CGaTi2 MAX phase; LDA; density of states within about 0.2 eV of the Fermi energy 0.332 states/eV per atom
cooperite (platinous sulfide); PBEsol; calculated bandgap 0.52 eV; vs observed: optical gap 0.8 eV (tetragonal, B17, polycrystal)
Al2InNP2 (P3m1, no. 156); HSEsol; calculated bandgap 0.70 eV
hcp elemental lithium (P63/mmc, no. 194), -1.5% uniaxial strain along [0001]; revPBE+D3(BJ); density of states within about 0.2 eV of the Fermi energy 0.463 states/eV per atom; mean Fermi speed 7.574 10⁵ m/s; Drude ħω_p (rms average over x, y and z) 6.854 eV; ħω_p,ab 6.794 eV; Drude plasma frequency for light polarized along c 6.971 eV; bulk resistivity × MFP, directional mean 8.733 10⁻¹⁶ Ω m²; vs observed: unstrained Li (Im-3m): plasma energy 6.4 eV (by fitting optical data)
AlPtTi2 (I4/mmm, no. 139); LDA (remark: doubtful: it includes the strain energy of another functional's geometry); formation energy from the elements -0.75 eV/atom
Ag2AuIn (P4/mmm, no. 123); PBE; formation energy from the elements -0.09 eV/atom
Br2Cl4Cs2Sn (I4/mmm, no. 139); HSEsol; calculated bandgap 3.22 eV
rock-salt SrS (Fm-3m), at 2 GPa; PBEsol; K_0 62 GPa; vs observed: SrS (Fm-3m) at ambient pressure: bulk modulus 58 GPa (powder)
CaF2-type nickel disilicide; r²SCAN (remark: without LO-TO splitting); ω_max(Γ) 334 cm-1
NiRuSi2Ti (I-4m2, no. 119); LDA; atomic volume 13.4 Å^3/atom
KYS2 (R-3m); PBE; hole effective mass (harmonic mean over directions) 0.559 m₀
NaCl-type lithium hydride; PET-OMAD-S (machine-learned potential) (remark: without LO-TO splitting); ω_max(Γ) 541 cm-1; vs observed: highest zone-centre phonon 592 cm⁻¹ (zone-centre TO phonon)
B2 titanium monoaluminide; WC; density of states within about 0.2 eV of the Fermi energy 1.164 states/eV per atom; mean Fermi speed 2.757 10⁵ m/s
rocksalt caesium fluoride, at 2 GPa; PET-OMAD-S (machine-learned potential) (remark: without LO-TO splitting); ω_max(Γ) 139 cm-1; vs observed: CsF (Fm-3m): highest zone-centre phonon 127 cm⁻¹ (film, far-infrared transmission)
elemental barium (I4/mmm, no. 139); r²SCAN; electron-phonon coupling strength λ 0.216; electron MFP at 300 K 14.02 nm
cubic strontium difluoride (Fm-3m, no. 225), at 20 GPa; PBEsol; lowest zone-centre optic mode frequency (negative when imaginary) 320.6 cm-1; average κ_L at 300 K 35.49 W m-1 K-1; average lattice thermal conductivity of the isotopically pure crystal at 300 K 35.73 W m-1 K-1; vs observed: SrF2 (cubic, Fm-3m) at ambient pressure: thermal conductivity 8.3 W/(m K) (single crystal, 300 K)
WMo2 (I4/mmm); PBEsol; ρ_calc 13.47 g cm⁻³; nearest-neighbor distance averaged over all atoms 2.717 Å; lattice constant a 3.137 Å; cell parameter along the c axis 9.418 Å; ⟨d⟩ from the W site to its 8 NNs 2.717 Å
Al2AsInP2 (I-4m2, no. 119); PET-OMat-S+D3(BJ) (machine-learned potential); C44 49.65 GPa; Poisson's ratio (Hill) 0.287; estimated Vickers hardness (empirical correlation) 5.648 GPa; longitudinal wave speed c_L in a polycrystal 5.802 km/s; transverse sound velocity v_t of the polycrystalline aggregate 3.169 km/s; θ_D^el 371.5 K
ScY2GaN4 (R-3m); PBEsol; hole effective mass (harmonic mean over directions) 0.554 m₀
zincblende carborundum, -3.6% biaxial strain in the (001) plane, other dimensions held; PET-OMAD-S (machine-learned potential); E(ε) − E(0) 45.53 meV atom⁻¹; direction-averaged in-plane stress σ_ip (positive for tension) -21.04 GPa
AsIn2N (P-4m2, no. 115); r²SCAN; calculated bandgap 0.00 eV
Hf2N4TiZr (I4/mmm, no. 139); r2SCAN+SOC (remark: doubtful: it includes the strain energy of another functional's geometry); formation energy from the elements -1.88 eV/atom
CLu3Pb (Pm-3m, no. 221); PBEsol; atomic volume 21.0 Å^3/atom
C2Hf2NTa (P-3m1, no. 164); PBEsol; density of states within about 0.2 eV of the Fermi energy 0.247 states/eV per atom; shear modulus (VRH average) 204.5 GPa; E_VRH 497.6 GPa; C11 552.8 GPa; C12 143.3 GPa; C13 181.0 GPa